How well do first-principles methods describe CsRhF6 (R-3)?

Lattice constant c. Calculations give 7.907 Å with r2SCAN meta-GGA. Measurements give 8.02 Å (powder XRD).

Lattice constant a. Calculations give 7.812 Å with r2SCAN meta-GGA. In the lab it is 7.81 Å (powder XRD).